DFT results

[PET-OMAD-S (machine-learned potential)] GeSn3Si2N8 in Pm: volume = 13.7 Å³/atom
[EAM (force field)] NiPdPtFe3 in Amm2 (remark: without LO-TO splitting): top optical phonon = 260 cm-1
[GGA-PBE] PtSe2, Te substituting for Se in a sheet, 1 in 24: calculated widest gap near the Fermi level = 1.389 eV, calculated gap between filled and empty levels = 1.389 eV
[rev-vdW-DF2] MnTiSe3 in R3m (remark: not the ground state): lattice constant a = 3.586 Å, lattice constant c = 27.74 Å, density = 5.477 g/cm³, mean distance to the nearest neighbour = 2.536 Å, mean spacing of the layers = 9.247 Å
[MACE-MPA-0 (machine-learned potential)] AgCo in P-6m2: elastic constant C44 = 34.65 GPa
[GGA-PBEsol] Mg2CaAs2 in P-3m1: lattice constant a = 4.338 Å, lattice constant c = 7.040 Å; vs lab value: a = 4.34, c = 7.13 Å (Al2CaSi2 type, X-ray diffraction)
[GGA-PBE] Si3GeSn2 (010) in Cm, H-terminated 8.2 Å slab: distance between the film's outermost nuclei other than H = 6.489 Å, shortest distance between two atoms other than H = 2.357 Å
[PET-OMAD-S (machine-learned potential)] ReNbSi in P31m, substitutional aluminum impurity at the silicon site (AlSi) (6-fold site), 1-in-9 replacement: substitution energy = 0.90 eV
[GGA-PBE] Heusler SnCo2Ti in Fm-3m (remark: doubtful: the average over energy may be far from the value at the Fermi level itself, and can even change the other way): spin polarisation near the Fermi level = 21.85 %
[optB88-vdW] Ni3Ru (100) in Pmmn, slab thickness = 8.2 Å: work function = 5.18 eV
[GGA-PBEsol] NiPd (100) in C2/m, slab thickness = 4.3 Å: surface energy = 1.84 J/m2
[TPSS] tetragonal lanthanum niobate: calculated band gap = 4.22 eV; vs lab value: LaNbO4 (monoclinic fergusonite, C2/c): band gap 4.35 eV (powder, UV-vis diffuse reflectance)
[GGA-PBE] iron, (110) slab, approximately 10 Å thick: work function = 4.83 eV
[DFT-LDA] fluorite-type purple plague (111), slab thickness = 6.9 Å: surface energy = 1.25 J/m2
[DFT-LDA] CdPbSeTe (11-20) in R3m, slab thickness = 4.4 Å: electron affinity = 3.49 eV
[PBE+D3(BJ)] MoNbS2Se2 in Pm, two-dimensional crystal, 1 monolayer: cleavage energy = 0.60 J/m2
[PET-OMAD-S (machine-learned potential)] TlNa4Cl4Br in R-3m: energy of formation = -1.62 eV/atom
[GGA-PBEsol] AuCu3-type Sn3Y (111) in Pm-3m, slab thickness = 8.0 Å: surface energy = 0.54 J/m2
[GGA-PBEsol] Ga3As2Sb in I-4m2, (100) surface, 8.2 Å film: electron affinity = 4.03 eV
[PBE+D4] ZnSiN2 in R3m, C substituting for N (next to 1 Si), under -1.2% of biaxial strain in the (0001) plane (on the ordered crystal's own axes), 7.14% C: net spin moment of the cell = 0.995 μB, largest spin moment on one atom = 0.381 μB
[WC] wurtzite zinc sulfide (10-10), slab thickness = 13.1 Å: electron affinity = 3.63 eV; vs lab value: ZnS (phase not stated): electron affinity 3.9 eV (300 K)
[DFT-LDA] zinc-blende cadmium sulfide (110), slab thickness = 4.2 Å: ionization energy = 6.24 eV; vs lab value: CdS (phase not stated): ionisation energy 6.7 eV (single crystal, (110) face, 1x1 surface)
[GGA-PBE] SnSi2Ge3 in Cm, substitutional antimony impurity at the germanium site (SbGe) (next to 2 Si and 2 Sn), doped at 1 in 15, biaxially strained by +2.4% in the (001) plane (remark: doubtful): substitution energy = 0.55 eV
[PET-OMat-S (machine-learned potential)] HfZrCO in R3m, neutral Zr-on-Hf antisite, 28-atom cell, from the pure elements: defect formation energy = -0.07 eV